First-principles data

mBEEF gives CoPd3 (100) (I4/mmm) (7.6 Å thin film) (remark: doubtful: it includes the strain energy of another functional's geometry) a surface energy of 1.26 J/m2.
DFT-r2SCAN gives Mn substituting for Si in ZnSiO3 (Ibam) (1 in 8) a net spin moment of the cell of 3 μB and a largest spin moment on one atom of 2.654 μB.
DFT-HSE06 predicts that Na2ScSe4Y (P2/m) has a lattice constant a of 6.976 Å, a lattice constant b of 4.028 Å, a lattice constant c of 7.320 Å and a β of the conventional cell of 108.5 °.
HSE12s gives MgCu2SiS4 (Pmn21) a calculated widest gap near the Fermi level of 3.322 eV and a calculated gap between filled and empty levels of 3.322 eV. In the lab, it shows a band gap of 3.2 eV (powder, UV/Vis/NIR diffuse reflectance).
HISS predicts that KTlSe2 (I4/mcm) has a calculated widest gap near the Fermi level of 2.362 eV and a calculated gap between filled and empty levels of 2.362 eV.
vdW-DF-cx gives CuHf5Sb3 (P6_3/mcm) a density of states within about 0.4 eV of the Fermi level of 0.565 states/eV per atom.
r²SCAN+rVV10 predicts that AlGaN12Sc8Y2 (Cm) has a hole mass (harmonic mean over directions) of 0.473 m_e.
HISS predicts that Ag2SrTe2 (11-20) (P-3m1) (13.9 Å thin film) has an ionization potential of 5.05 eV.
HSE06+D3 gives HfS3Se3Sn2 (R3) a lattice constant a of 6.459 Å, a lattice constant c of 18.83 Å, a density of 5.484 g/cm³, a mean distance to the nearest neighbour of 2.576 Å and a mean spacing of the layers of 6.277 Å.
BEEF-vdW gives NiO6Sr4 (R-3c) (remark: doubtful: it includes the strain energy of another functional's geometry) a formation energy of -2.32 eV/atom.
DFT-HSE06 gives the neutral Al vacancy (VAl) (site 3 of 3) in Al3As8In5 (Pm) (32-atom host supercell, chemical potentials taken from the elemental phases) (remark: doubtful: it includes the strain energy of another functional's geometry) a formation energy of 4.73 eV.
DFT (LDA) gives the neutral Mg vacancy (VMg) (site 1 of 2) in MgO4SiZn (C2/m) (28-atom host supercell, chemical potentials taken from the elemental phases) (remark: doubtful: it includes the strain energy of another functional's geometry) a formation energy of 9.02 eV.
DFT-PBEsol gives Cd4Gd3LaPd8 (Pm-3m) (remark: doubtful: the cell and its end members may not have kept one structure) an energy of mixing from CdLaPd2 and CdGdPd2 in the R-3m structure of 14.01 meV/atom.
MS1 predicts that AuBaO2 (110) (C2/m) (20.6 Å thin film) has a work function of 5.22 eV.
TPSS predicts that SnGe (Cm) has a density of states within about 0.4 eV of the Fermi level of 0.109 states/eV per atom.
WC predicts that Ga-site Hg (HgGa) (site 2 of 4) in CdGa4P4S (Cm) (sublattice concentration 1/12) (remark: doubtful: it includes the strain energy of another functional's geometry) has a substitution energy of 1.84 eV.